ScSbO3 (R3m, #160) by HSE06 -> theoretical smallest direct gap 4.75 eV, theoretical E_gap with SO coupling 4.66 eV
RbC2H (P4/nmm, #129) by HSE06 -> theoretical smallest direct gap 6.24 eV
β-BiKSe2 by r2SCAN -> theoretical smallest direct gap 1.81 eV [lab value: BiKSe2 (alloy, Fm-3m): band gap 0.84 eV (diffuse reflectance)]
AlNa3F6 (R-3, #148), spin-restricted by r2SCAN -> theoretical smallest direct gap 7.85 eV
BiSbCl2 (C2/m, #12) by HSE06 -> theoretical smallest direct gap 1.03 eV
Pb3O2(SeO4) (P21/m) by HSE06 -> theoretical smallest direct gap 3.57 eV
ScLuAg2O4 (R-3m, #166) by HSE06 -> theoretical smallest direct gap 4.14 eV
ordered Cs0.25Li0.75Cl (I-4m2, #119) by HSE06 -> theoretical smallest direct gap 6.95 eV
Ga2MgS4 (I-4, #82) by HSE06 -> theoretical smallest direct gap 3.97 eV
AlScSe2Br2 (P-3m1, #164) by r2SCAN+D4 -> theoretical smallest direct gap 2.23 eV
Na2C2 (I41/acd, #142) by HSE06 -> theoretical smallest direct gap 4.81 eV
NbCu3Se2S2 (Cmm2, #35) by HSE06 -> theoretical smallest direct gap 2.95 eV, density 4.66 g/cc, energy relative to competing phases -1 meV/atom
CdGeN2 (I-42d, #122) by HSE06 -> theoretical smallest direct gap 2.05 eV, density 6.81 g/cc, energy relative to competing phases 72 meV/atom
Pb2CaRaF8 (P4/mmm, #123) by HSE06 -> theoretical smallest direct gap 5.45 eV
rhombohedral perovskite AlBiO3 by HSE06 -> theoretical smallest direct gap 4.14 eV
ordered Hg0.2Zn0.8Te (Imm2, #44) by HSE06 -> theoretical smallest direct gap 1.64 eV
ilmenite-type SnCaO3 by HSE06 -> theoretical smallest direct gap 5.13 eV, density 5.15 g/cc, energy relative to competing phases -10 meV/atom [lab value: SnCaO3 (perovskite type, Pnma): density 5.572 g/cm³ (X-ray cell volume)]
Na3SbTe3 (P213) by HSE06 -> theoretical smallest direct gap 2.12 eV, theoretical E_gap with SO coupling 1.88 eV
CsCuO (Cmcm) by r2SCAN+rVV10 -> theoretical smallest direct gap 1.19 eV
BiLiSe2 (Fd-3m, #227) by HSE06 -> theoretical smallest direct gap 2.25 eV
W2TbNaO8 (P1, #1) by HSE06 (remark: 4f levels left out) -> theoretical smallest direct gap 5.17 eV
NbBiO4 (I41/a, #88) by HSE06 -> theoretical smallest direct gap 4.34 eV, density 7.58 g/cc [lab value: NbBiO4 (phase not stated): density 7.297 g/cm³ (from XRD lattice parameters); NbBiO4 (P-1): optical gap 3.36 eV (at an unstated temperature, by diffuse reflectance, on a polycrystal)]
NaGeAs (P63mc) by HSE06 -> theoretical smallest direct gap 1.16 eV
Sr2Li3I7 (C2/m, #12) by HSE06 -> theoretical smallest direct gap 4.58 eV, theoretical E_gap with SO coupling 3.96 eV